First-principles data

According to DFT (PBEsol), a (110)-oriented surface of Rb₂NbF₂Br₄ (space group C2/m, No. 12) (slab thickness = 11.9 Å) (remark: doubtful: a missing or small moment may come from starting with too little spin, or none) has a work function of 4.04 eV. According to hybrid DFT (HSE06), UCo₃ intermetallic (space group R-3m, No. 166) has a density of states within about 0.4 eV of the Fermi level of 0.724 states/eV per atom. According to HISS, a (100)-oriented surface of V₇Mo₂ intermetallic (space group C2/m, No. 12) (slab thickness = 17.9 Å) (remark: doubtful: it includes the strain energy of another functional's geometry) has a surface energy of 2.95 J/m2. According to DFT (PBEsol), a (001)-oriented surface of hafnium cobalt silicide HfCoSi (space group Pnma, No. 62) (slab thickness = 3.5 Å) has a work function of 3.72 eV. According to hybrid DFT (HSE06), a neutral Cs vacancy in Cs2MoCl4I2 (space group I4/mmm) (36-atom cell) has a net spin moment of the cell of 7 μB and a largest spin moment on one atom of 1.593 μB. At the PET-OMAD-S (machine-learned potential) level, Tl₃ClBr₂ (space group Immm, No. 71) shows a volume of 34.0 Å³/atom. At the WC level, a (100)-oriented surface of Cd₂Zn₃S₃Se₂ (space group Imm2, No. 44) (slab thickness = 4.0 Å) shows an ionization energy of 5.82 eV. At the hybrid DFT (HSE06) level, a Br atom occupying a Cl lattice site (Br_{Cl}) (4-fold site) in rubidium gold chloride RbAuCl₄ (space group C2/c, No. 15) (1/24 substitution) shows a theoretical widest gap near the Fermi level of 3.189 eV and a theoretical gap between filled and empty levels of 3.189 eV. Measurements on undoped RbAuCl4 (layered ABX4 type, monoclinic, C2/c) find an optical gap of 2.37 eV (powder absorption spectroscopy). At the PET-OMAD-S (machine-learned potential) level, a neutral Rh vacancy defect (Vac_{Rh}) in Rh₂ZnIn₅ intermetallic (space group P4₂/m, No. 84) (32-atom supercell, elemental reference states) shows a defect formation energy of 1.74 eV. At the DFT (PBEsol) level, Cs₄KRb₃Hg₄Te₄ (space group P222, No. 16) shows an energy of formation of -0.73 eV/atom. At the DFT (LDA) level, the aluminum tin sulfide AlSnS₂ (space group R-3m, No. 166) shows a density of states within about 0.4 eV of the Fermi level of 0.235 states/eV per atom. According to r²SCAN+D3(BJ)-ATM, a neutral Se-on-In antisite defect (Se_{In}) in a sheet of indium selenide InSe₂ (In-rich case, periodic cell with 24 atoms) has a defect formation energy of 3.50 eV. At the DFT (PBEsol) level, a neutral Zn-on-Zr antisite defect (Zn_{Zr}) in Zr₂Zn₃ intermetallic (space group P4/mbm, No. 127) (Zr-rich case, periodic cell with 30 atoms) shows a defect formation energy of 1.93 eV. At the PET-OMat-S (machine-learned potential) level, Pt3Ag2 (space group R-3m) shows a shear modulus (Hill average) of 55.77 GPa, a Young's modulus (Hill average) of 150.9 GPa, an elastic constant C11 of 296.1 GPa, an elastic constant C12 of 122.0 GPa, an elastic constant C13 of 115.6 GPa and an elastic constant C33 of 250.3 GPa. According to DFT (r2SCAN), Nb substituting for V in VSiSb (space group P4/nmm) (1 in 8) has a density of states within about 0.4 eV of the Fermi level of 0.244 states/eV per atom. According to DFT (PBEsol), a (110)-oriented surface of cobalt boride CoB (space group Pnma, No. 62) (slab thickness = 5.2 Å) has a mean distance to the nearest neighbour of 1.892 Å, a distance between the film's outermost nuclei of 4.449 Å and a shortest distance between two atoms of 1.782 Å.